Computed values

SevenNet-l3i5 (machine-learned potential) run on RuBiO3 [R3c] finished: C44 = 54.86 GPa, Hill-averaged Poisson ratio = 0.369, polycrystalline longitudinal elastic wave velocity vl = 4.537 km s⁻¹, transverse wave speed cT in a polycrystalline solid = 2.066 km s⁻¹, elastic Debye temperature θD = 296.3 K
rigid-ion Morse (force field) run on rutile GeO2 [P42/mnm] finished: C44 = 168.9 GPa, Hill-averaged Poisson ratio = 0.256, polycrystalline longitudinal elastic wave velocity vl = 9.015 km s⁻¹, transverse wave speed cT in a polycrystalline solid = 5.164 km s⁻¹, elastic Debye temperature θD = 809.2 K [experiment: C44 161.5 GPa (single crystal, ultrasonics), Poisson's ratio 0.26 (tetragonal), longitudinal speed of sound 8.56 km/s (rutile, 293 K, Hill average of single-crystal elastic constants, ultrasonic pulse), transverse speed of sound 4.9 km/s (rutile, 298 K), Debye temperature 870 K (tetragonal)]
PET-OMat-S (machine-learned potential) run on InAlN2 [P4/mmm] finished: C44 = 165.3 GPa
PBEsol run on Hg5S4Se [I-4m2] finished: C44 = 22.99 GPa, Hill-averaged Poisson ratio = 0.380, polycrystalline longitudinal elastic wave velocity vl = 3.198 km s⁻¹, transverse wave speed cT in a polycrystalline solid = 1.408 km s⁻¹, elastic Debye temperature θD = 159.4 K
Stillinger-Weber (force field) run on HgCd2S2Se [P3m1] finished: C44 = 28.72 GPa
PET-OMAD-S (machine-learned potential) run on VTa2N3 [P-6] finished: C44 = 189.9 GPa
PET-OMAD-S (machine-learned potential) run on Al2InP3 [P3m1] finished: C44 = 31.29 GPa, Hill-averaged Poisson ratio = 0.294, hardness (Vickers, empirical estimate) = 5.478 GPa, polycrystalline longitudinal elastic wave velocity vl = 6.148 km s⁻¹, transverse wave speed cT in a polycrystalline solid = 3.321 km s⁻¹, elastic Debye temperature θD = 393.7 K
MACE-MPA-0 (machine-learned potential) run on Ti3Mo2N5 [I4/mmm] finished: C44 = 56.37 GPa, Hill-averaged Poisson ratio = 0.352, polycrystalline longitudinal elastic wave velocity vl = 7.829 km s⁻¹, transverse wave speed cT in a polycrystalline solid = 3.737 km s⁻¹, elastic Debye temperature θD = 585.6 K
PBE+D3(BJ) run on SnTiSe4 [P3m1] finished: C44 = 8.03 GPa, Hill-averaged Poisson ratio = 0.270
PET-OMat-S (machine-learned potential) run on CuFeNdSi3 [P-6m2] finished: C44 = 67.67 GPa, Hill-averaged Poisson ratio = 0.282, polycrystalline longitudinal elastic wave velocity vl = 5.759 km s⁻¹, transverse wave speed cT in a polycrystalline solid = 3.171 km s⁻¹, elastic Debye temperature θD = 426.2 K
MACE-MPA-0 (machine-learned potential) run on CuMo3WTa [R3m] finished: C44 = 69.42 GPa
PET-OMAD-S (machine-learned potential) run on Zn4Mg3S2Se5 [R3m] finished: C44 = 15.99 GPa
EAM (force field) run on Co5Pd [R32] finished: C44 = 56.55 GPa, Hill-averaged Poisson ratio = 0.360, polycrystalline longitudinal elastic wave velocity vl = 5.267 km s⁻¹, transverse wave speed cT in a polycrystalline solid = 2.461 km s⁻¹, elastic Debye temperature θD = 361.9 K
PET-OMat-S (machine-learned potential) run on TaTiBa2O6 [P4/mmm] finished: C44 = 94.43 GPa, Hill-averaged Poisson ratio = 0.246, polycrystalline longitudinal elastic wave velocity vl = 6.282 km s⁻¹, transverse wave speed cT in a polycrystalline solid = 3.646 km s⁻¹, elastic Debye temperature θD = 503.3 K
PET-OMat-S+D3(BJ) (machine-learned potential) run on rhombohedral Sb2Se3 finished: C44 = 24.03 GPa
PET-OMat-S (machine-learned potential) run on Ta3Co3Ge2Si [P-6] finished: C44 = 117.3 GPa, Hill-averaged Poisson ratio = 0.316, polycrystalline longitudinal elastic wave velocity vl = 5.197 km s⁻¹, transverse wave speed cT in a polycrystalline solid = 2.697 km s⁻¹, elastic Debye temperature θD = 373.2 K
PBEsol run on wurtzite HgTe finished: C44 = 11.48 GPa, Hill-averaged Poisson ratio = 0.351, polycrystalline longitudinal elastic wave velocity vl = 2.762 km s⁻¹, transverse wave speed cT in a polycrystalline solid = 1.322 km s⁻¹, elastic Debye temperature θD = 135.9 K [experiment: HgTe (F-43m): Poisson's ratio 0.344 (isotropic average of measured elastic constants), longitudinal speed of sound 2.76 km/s (298 K); HgTe (zincblende, F-43m): Debye temperature 143 K (T → 0 limit, from elastic constants, ultrasonic pulse superposition)]
EAM (force field) run on Co5Ni2Cu [P3m1] finished: C44 = 58.34 GPa, Hill-averaged Poisson ratio = 0.323, polycrystalline longitudinal elastic wave velocity vl = 5.410 km s⁻¹, transverse wave speed cT in a polycrystalline solid = 2.769 km s⁻¹, elastic Debye temperature θD = 413.0 K
PET-OMat-S (machine-learned potential) run on VHf [P-6m2] finished: C44 = 16.77 GPa, Hill-averaged Poisson ratio = 0.465
AM05 run on In2Pt [Fm-3m] finished: C44 = 33.65 GPa
PET-MAD-S 1.6 (machine-learned potential) run on InGaAlAs3 [P3m1] finished: C44 = 29.58 GPa, Hill-averaged Poisson ratio = 0.271, hardness (Vickers, empirical estimate) = 5.041 GPa, polycrystalline longitudinal elastic wave velocity vl = 4.661 km s⁻¹, transverse wave speed cT in a polycrystalline solid = 2.613 km s⁻¹, elastic Debye temperature θD = 297.3 K
PET-OMat-S (machine-learned potential) run on Ta3Al4C6 [R-3m] finished: C44 = 137.8 GPa
MACE-MPA-0+D3(BJ) (machine-learned potential) run on BiScO2Se [I4mm] finished: C44 = 0.91 GPa, Hill-averaged Poisson ratio = 0.380
PBE run on beta1-AlCu3 finished: C44 = 100.8 GPa
PET-OMat-S (machine-learned potential) run on CuCo [P-3m1] finished: C44 = 51.67 GPa, frequency of the highest optical mode at Γ in the computed cell = 300.0 1/cm, Hill-averaged Poisson ratio = 0.322, polycrystalline longitudinal elastic wave velocity vl = 5.319 km s⁻¹, transverse wave speed cT in a polycrystalline solid = 2.728 km s⁻¹, elastic Debye temperature θD = 405.1 K
PET-OMAD-S (machine-learned potential) run on SnPbSSe [R3m] finished: C44 = 44.65 GPa, Hill-averaged Poisson ratio = 0.298, polycrystalline longitudinal elastic wave velocity vl = 3.498 km s⁻¹, transverse wave speed cT in a polycrystalline solid = 1.877 km s⁻¹, elastic Debye temperature θD = 210.7 K
GFN1-xTB (tight binding) run on GeSn3 [P-4m2] finished: C44 = 24.69 GPa
r2SCAN+D3(BJ) run on TiCd2SiO6 [Fm-3m] finished: C44 = 127.7 GPa, Hill-averaged Poisson ratio = 0.292, polycrystalline longitudinal elastic wave velocity vl = 7.685 km s⁻¹, transverse wave speed cT in a polycrystalline solid = 4.167 km s⁻¹, elastic Debye temperature θD = 641.4 K
MACE-MPA-0 (machine-learned potential) run on HgZnSTe [P4/mmm] finished: C44 = 21.53 GPa
MACE-MPA-0 (machine-learned potential) run on alpha-cristobalite SiO2 [P41212] finished: C44 = 71.30 GPa, Hill-averaged Poisson ratio = -0.154, polycrystalline longitudinal elastic wave velocity vl = 5.759 km s⁻¹, transverse wave speed cT in a polycrystalline solid = 4.336 km s⁻¹, elastic Debye temperature θD = 555.5 K [experiment: C44 67.2 GPa (single crystal, Brillouin scattering), Poisson's ratio -0.169 (alpha cristobalite), Debye temperature 475 K (α-cristobalite, calorimetric, low-temperature limit, approximate); SiO2 (amorphous): transverse speed of sound 3.76 km/s; SiO2 (amorphous, fused quartz): longitudinal speed of sound 5.96 km/s (isotropic glass)]
PBEsol run on Na2Tl [P6/mmm] finished: C44 = 2.96 GPa, direction-averaged Drude plasma frequency = 5.589 eV, intraband plasma frequency ωp (E ∥ ab) = 3.951 eV, Drude plasma frequency for light polarized along c = 7.905 eV, bulk resistivity × MFP, directional mean = 14.49 10⁻¹⁶ Ω m², in-plane ρλ product = 25.77 10⁻¹⁶ Ω m²
PBE run on L12 Co3Nb finished: C44 = 161.2 GPa, Hill-averaged Poisson ratio = 0.267, polycrystalline longitudinal elastic wave velocity vl = 6.614 km s⁻¹, transverse wave speed cT in a polycrystalline solid = 3.727 km s⁻¹, elastic Debye temperature θD = 539.8 K